Simulation summary

zinc-blende TiC by GFN1-xTB (tight binding) → volume 12.0 Å³/atom [lab value: TiC (Fm-3m): volume = 10.13 Å³/atom (diffraction)]
Ti (Fm-3m), +1.6% biaxial strain in the (111) plane by PET-OMAD-S (machine-learned potential) → volume 17.0 Å³/atom [lab value: unstrained Ti (P63/mmc): volume = 17.66 Å³/atom (diffraction)]
Hg2S (Pn-3m) by LAK → volume 39.4 Å³/atom
NaCl-type HfC, at 4 GPa by GGA-PBE → volume 12.4 Å³/atom
Hf2Ge (I4/mcm), +2.4% biaxial strain in the (001) plane by GGA-PBEsol → volume 19.5 Å³/atom
gamma-CuBr (F-43m) by GGA-PBEsol → volume 21.8 Å³/atom [lab value: volume = 23.09 Å³/atom (diffraction)]
zinc-blende AlP (F-43m), -1.2% biaxial strain in the (001) plane by GGA-PBEsol → volume 20.2 Å³/atom
HfZr2N3 (I4/mmm) by PW91 → volume 12.1 Å³/atom